PBE predicts that In3Ga5Sb8 (space group Pm) (+1% uniaxial strain along [001]) has an E_strain of 0.696 meV/atom and a uniaxial stress (tension positive) of 0.699 GPa.
PBE predicts that TiNbCuRuAl₄ (space group P4̄m2) (uniaxial strain ∥ [100]: +3%) has a lattice constant c of 15.97 Å, a density of 5.586 g/cm^3, an average distance from each atom to its closest neighbor of 2.727 Å, a shortest Nb–neighbor distance in the first coordination shell of 2.725 Å, a distance from Nb to its farthest first-shell neighbor of 2.895 Å and an average lateral strain of -1.050 %.
MACE-MPA-0 (machine-learned potential) predicts that In₂AsSb (space group P3m1) (remark: without LO-TO splitting) has a top zone-centre optical mode of 196 cm^-1.
WC gives Pb₂ZrTiO₆ (space group P4/mmm) (pressure: 4.5 GPa) (remark: doubtful) an electron band mass of 0.73 m_e.
rev-vdW-DF2 predicts that GeGa4Te7 (space group P-3m1) (-3% uniaxial strain along [1-100], other dimensions held) has an average distance from each atom to its closest neighbor of 2.783 Å, a shortest Ga–neighbor distance in the first coordination shell of 2.722 Å and a distance from Ga to its farthest first-shell neighbor of 3.047 Å.
LDA predicts that In2GaSb3 (space group Imm2) has an atomic volume of 31.7 A^3/atom.
PET-MAD-S 1.6 (machine-learned potential) predicts that chalcopyrite AgAlSe₂ has an atomic volume of 24.6 A^3/atom. In the lab, AgAlSe2 (I-42d) shows a volume of 23.83 Å³/atom (diffraction).
SevenNet-0 (machine-learned potential) predicts that WMoO₆ (space group Pc) has an atomic volume of 14.3 A^3/atom.
PET-OMat-S (machine-learned potential) predicts that ScNbC₂ (space group R3̄m) has a lowest optical phonon frequency at Γ (imaginary shown as negative) of 182.8 cm^-1.
rev-vdW-DF2 predicts that ScGe₂SbTe₅ (space group P3m1) (pressure: 2 GPa) has a length of lattice vector a of 4.158 Å, a lattice constant c of 16.80 Å, a density of 6.272 g/cm^3, an average distance from each atom to its closest neighbor of 2.900 Å, a shortest Sb–neighbor distance in the first coordination shell of 2.949 Å and a distance from Sb to its farthest first-shell neighbor of 3.231 Å.
PBE gives PbCdTe₂ (space group R3m) (remark: doubtful) an electron band mass of 0.21 m_e.
vdW-DF predicts that MnAu (space group Pm-3m) (+1% uniaxial strain along [001]) has an atomic volume of 17.5 A^3/atom.
PBE predicts that TiCoP (space group Pnma) has a length of lattice vector a of 6.027 Å, a unit-cell edge length b of 3.551 Å and a lattice constant c of 6.844 Å.
PBEsol gives Hf3Ru3BiAsP (space group P-6) (at 10 GPa) an atomic volume of 15.9 A^3/atom.
LDA gives zinc-blende WC a Fermi-level density of states of 0.480 states/eV per atom, an average band velocity magnitude at EF of 4.764 10⁵ m/s and an energy per atom referenced to the WC-type structure of 787.0 meV/atom.
MACE-MPA-0 (machine-learned potential) predicts that Ti₄InAlP₂ (space group P6̄m2) has a G_Hill of 54.45 GPa, a Young's modulus (Voigt–Reuss–Hill average) of 140.9 GPa, a single-crystal elastic constant C11 of 159.6 GPa, a single-crystal elastic constant C12 of 82.56 GPa, a single-crystal elastic constant C13 of 91.44 GPa and a single-crystal elastic constant C33 of 177.2 GPa.
LDA gives Bi₂Te₂S (space group R3̄m) an atomic volume of 30.2 A^3/atom. In the lab, it shows a volume of 32.48 Å³/atom (diffraction).
PBEsol predicts that Al₄P₃Sb (space group R3m) has a theoretical energy gap of 0.00 eV.
r²SCAN gives FeNbSe₄ (space group P6̄m2) (under biaxial strain of +2.4% in the (0001) plane) a DOS near EF (about ±0.2 eV) of 0.664 states/eV per atom, a spin polarization near EF of -1.29 % and a highest spin moment of any atom of 2.650 μ_B.
PET-OMat-S (machine-learned potential) gives Ba₂PbHf₃O₉ (space group P4/mmm) (under biaxial strain of -1.5% in the (110) plane) an atomic volume of 14.4 A^3/atom.
PBE predicts that Hf₅ZrN₆ (space group C2/m) (under biaxial strain of -1% in the (001) plane) has a DOS near EF (about ±0.4 eV) of 0.291 states/eV per atom.
PBEsol gives SnSi4C5 (space group P3m1) a theoretical energy gap of 0.51 eV.
PBE gives RbNiF₃ (space group Pm3̄m) (remark: doubtful: it includes the strain energy of another functional's geometry) a formation energy per atom of -2.13 eV atom⁻¹.
PBE gives Sr2MnCoO6 (space group P4/mmm) (-1% biaxial strain in the (110) plane) a length of lattice vector a of 3.800 Å, a lattice constant c of 7.711 Å, a density of 5.742 g/cm^3, an average distance from each atom to its closest neighbor of 2.054 Å, a shortest O–neighbor distance in the first coordination shell of 1.900 Å and a distance from O to its farthest first-shell neighbor of 1.951 Å.
PBEsol predicts that KBe₂BO₃F₂ (space group R32) (pressure: 10 GPa) has an atomic volume of 8.9 A^3/atom. When KBe2BO3F2 (R32) at ambient pressure is measured, the volume is 11.78 Å³/atom (diffraction).
PBEsol predicts that In₄GaAlP₆ (space group P3m1) has a single-crystal elastic constant C13 of 38.89 GPa, a single-crystal elastic constant C33 of 147.3 GPa, a single-crystal elastic constant C44 of 29.09 GPa, a Poisson's ratio (Voigt–Reuss–Hill average) of 0.288, an empirical Vickers hardness estimate of 5.339 GPa and a polycrystalline longitudinal sound velocity of 5.228 km s⁻¹.
PBE gives PtNi₃ (space group Cmmm) (+1.5% shear deformation between [010] and [100]) a DOS near EF (about ±0.2 eV) of 1.587 states/eV per atom, a spin polarization near EF of -71.15 %, a highest spin moment of any atom of 0.820 μ_B, an E_strain of 1.099 meV/atom and a shear component of the stress tensor of 1.911 GPa.
PBEsol gives Ni₄TiAl₃ (space group Im3̄m) a lowest optical phonon frequency at Γ (imaginary shown as negative) of 116.0 cm^-1.
GFN1-xTB (tight binding) predicts that BAs (space group P63mc) (on the lattice of BP) has a single-crystal elastic constant C33 of 545.8 GPa and a single-crystal elastic constant C44 of 118.4 GPa.
PET-OMat-S (machine-learned potential) predicts that SrZrSe3 (space group P63/mmc) has an atomic volume of 27.8 A^3/atom.
PBE gives PtNiCu₂ (space group Pmm2) (remark: doubtful) a spin polarization near EF of -24.23 %.
PBE gives CoNi₂GeAl₂ (space group P4mm) an atomic volume of 12.2 A^3/atom.